According to PBE, rhombohedral Ca$_{3}$Ni$_{7}$B$_{2}$ (R$\bar{3}$m) has a mean atomic volume of 13.6 Å3/atom. In experiments on it, the volume is 13.71 Å³/atom (diffraction).
According to r2SCAN, witherite (BaCO3) (Pnma) has a mean atomic volume of 15.3 Å3/atom. As measured, BaCO3 (Pnma) has a volume of 15.22 Å³/atom (diffraction).
At the r2SCAN level, orthorhombic ZrNiH$_{3}$ (Cmcm) shows a mean atomic volume of 7.9 Å3/atom.
At the r2SCAN+rVV10 level, monoclinic CdVAsO$_{6}$ (Cm) shows a mean atomic volume of 11.8 Å3/atom.
At the PBE level, orthorhombic Cs$_{10}$Pd$_{3}$Pt$_{2}$ (Immm) shows a mean atomic volume of 49.4 Å3/atom.
At the r2SCAN level, orthorhombic dicobalt arsenide (Amm2) shows a mean atomic volume of 12.1 Å3/atom. Experiment gives Co2As (P-62m) a volume of 12.40 Å³/atom (diffraction).
According to r2SCAN+rVV10, tetragonal RbPdCN (P4mm) has a mean atomic volume of 23.9 Å3/atom.
At the HSE06 level, rhombohedral cesium chlorate (R3m) shows a mean atomic volume of 20.9 Å3/atom. When CsClO3 (R3m) is measured, the volume is 19.67 Å³/atom (298 K, diffraction).